Within PBEsol, TiTaN (titanium tantalum nitride) (space group P3m1) is found to have a lowest q = 0 optical phonon frequency ν_opt (minus sign if imaginary) of 165.2 cm⁻¹, a phonon-limited in-plane resistivity ρ_ab at 300 K of 24.75 micro-ohm cm, a phonon-limited electrical resistivity ρ_c at 300 K of 15.70 micro-ohm cm, an e-ph coupling constant of 0.200 and an electronic MFP λ_e (T = 300 K) of 12.22 nm.

As measured, Ba (Im-3m) at ambient pressure has a volume of 62.50 Å³/atom (5 K, diffraction). Within revTPSS, Ba (space group Im3̄m) (at 6 gigapascals) is found to have a V/N of 40.3 Å3/atom.

Within PBEsol, NbO (niobium oxide) (space group Pm3̄m) (at 6 gigapascals) (remark: without LO-TO splitting) is found to have a maximum zone-center phonon frequency (no LO-TO splitting) of 539 cm⁻¹.

Within WC, HfTaC (hafnium tantalum carbide) (space group P3m1) is found to have an average DOS within approximately ±0.2 eV of the Fermi level of 0.926 states/eV per atom and an average Fermi velocity of 3.052 10⁵ m/s.

AlB2-type YB₂ (space group P6/mmm) was studied in PBEsol, where its elastic modulus C13 equals 86.58 GPa, its elastic modulus C33 equals 350.5 GPa, its elastic modulus C44 equals 171.9 GPa, its ν_H equals 0.144, its speed of sound (longitudinal, polycrystalline) equals 8.666 km/s and its transverse acoustic velocity v_T in polycrystalline form equals 5.588 km/s.

In experiments on CoSi2 (Fm-3m), the resistivity is 15 μΩ cm (single crystal, 298 K, high residual resistivity from defects). Within PBEsol, fluorite-type CoSi₂ is found to have an electron-phonon resistivity at 300 K of 9.1 micro-ohm cm.

Al4PAs3 (space group I-42m) was studied in PET-OMAD-S (machine-learned potential), where its elastic modulus C44 equals 49.12 GPa, its ν_H equals 0.276, its calculated Vickers hardness (empirical relation) equals 5.640 GPa, its speed of sound (longitudinal, polycrystalline) equals 5.963 km/s, its transverse acoustic velocity v_T in polycrystalline form equals 3.317 km/s and its Debye temperature from elastic wave velocities equals 391.1 K.

In experiments on La2O3 (P-3m1) at ambient pressure, the highest zone-centre phonon is 408 cm⁻¹ (single crystal, Raman spectroscopy). hexagonal La₂O₃ (at 8 gigapascals) was studied in PBEsol (remark: without LO-TO splitting), where its maximum zone-center phonon frequency (no LO-TO splitting) equals 461 cm⁻¹.

In the lab, MgSe (Fm-3m) shows a bulk modulus of 62.8 GPa (powder, energy-dispersive X-ray diffraction under pressure). Within PBEsol, rock-salt MgSe (space group Fm3̄m) is found to have a bulk modulus B of 65 GPa.

In experiments on Cd (P63/mmc), the Poisson's ratio is 0.3 (isotropic), the longitudinal speed of sound is 2.8 km/s and the transverse speed of sound is 1500 m/s (from measured elastic properties). hcp Cd (space group P6₃/mmc) was studied in r2SCAN (remark: doubtful: it relaxed to a cell whose proportions differ from the given one's by over 8%), where its ρ × λ (directional average) equals 12.58 10⁻¹⁶ Ω m², its ab-plane ρ × λ equals 12.73 10⁻¹⁶ Ω m², its ρ_0 × λ (∥ c) equals 12.29 10⁻¹⁶ Ω m², its ν_H equals 0.332, its speed of sound (longitudinal, polycrystalline) equals 2.926 km/s and its transverse acoustic velocity v_T in polycrystalline form equals 1.467 km/s.

Within PBEsol, γ-TiAl (uniaxially strained by -2.4% along [110], zero transverse strain) is found to have an e-ph coupling constant of 0.449 and an electronic MFP λ_e (T = 300 K) of 5.116 nm.

GaBAsSb (space group R3m) was studied in MACE-MPA-0 (machine-learned potential), where its V/N equals 21.0 Å3/atom.

Cu₂InGaO₄ (copper indium gallium oxide) (space group R3̄m) was studied in PBEsol (remark: doubtful), where its hole effective mass (harmonic mean over directions) equals 2.697 mₑ.

Experimentally, CsCl (Pm-3m) has a bulk modulus of 18.3 GPa (single crystal, 293 K, from single-crystal elastic constants). Within r2SCAN, B1 CsCl is found to have a bulk modulus B of 15 GPa.

AuInBi (space group P4/nmm) was studied in SevenNet-0 (machine-learned potential) (remark: without LO-TO splitting), where its maximum zone-center phonon frequency (no LO-TO splitting) equals 107 cm⁻¹.

Within r2SCAN, L12 ScAl₃ (space group Pm3̄m) ((110)-plane biaxial strain: -1.5%) is found to have an average DOS within approximately ±0.2 eV of the Fermi level of 0.295 states/eV per atom, an average Fermi velocity of 7.912 10⁵ m/s, a polarization-averaged intraband plasma energy of 5.974 eV, a ρ × λ (directional average) of 12.95 10⁻¹⁶ Ω m², a strain energy of 5.454 meV/atom and an average in-plane stress (σ_xx + σ_yy)/2 (tensile > 0) of -3.575 GPa.